Compound  Space group  System  experiment  Theory  Result
C10H4F3NO2S  P21/c  at 4 GPa  C10H4F3NO2S (P21/c): a = 6.012 Å (single crystal, 120 K, single-crystal X-ray diffraction, on the paper's own axes)  r2SCAN+D3(BJ)  unit-cell parameter a 5.661 Å; lattice parameter b 20.97 Å; length of lattice vector c 8.123 Å; calculated density 2.226 g cm⁻³; mean nearest-neighbor separation 1.263 Å; shortest F–neighbor distance in the first coordination shell 1.343 Å
tetragonal Be12Ti  -  -  -  PBEsol  computed band gap 0.00 eV
C4H4I2HgN2  C2/c, #15  -  -  HSE06+D3(BJ)  computed Eg^dir 2.844 eV; G_Hill 4.10 GPa; VRH Young's modulus 10.73 GPa; Hill-averaged Poisson ratio 0.308; longitudinal wave velocity of the polycrystalline aggregate 1.889 km s⁻¹; transverse wave speed cT in a polycrystalline solid 0.994 km s⁻¹
Rb2LiAuH6  I4/mmm, #139  -  -  RS-DDH  computed Eg^dir 4.728 eV
V7Co  I4/mmm, #139  -  -  r2SCAN  computed band gap 0.00 eV
ZrTiSn2Se2  P4mm, #99  at 2 GPa  -  r2SCAN  change in cell volume -1.948 %
GaB2As2Sb  Imm2, #44  (100) biaxial strain, ε = +1%  -  PBEsol  volume 17.8 A^3/atom
As4SO7  P-1  at 6 GPa  -  r2SCAN+D3(BJ)  computed band gap 2.62 eV
SnSiO3  Cmcm, #63  -  -  r2SCAN  calculated density 5.516 g cm⁻³; mean nearest-neighbor separation 1.875 Å; unit-cell parameter a 2.745 Å; lattice parameter b 12.21 Å; length of lattice vector c 6.995 Å; average nearest-neighbor distance at the 8-coordinate Sn site 2.600 Å
Sc4AlSiNO8  P21/c, #14  -  -  r2SCAN  incompressibility 164 GPa
V8Ru3Pd  P4/mmm  -  -  PBEsol  incompressibility 238 GPa
Pt2PbGa2  P63/mmc, #194  -  -  vdW-DF3-opt1  computed band gap 0.00 eV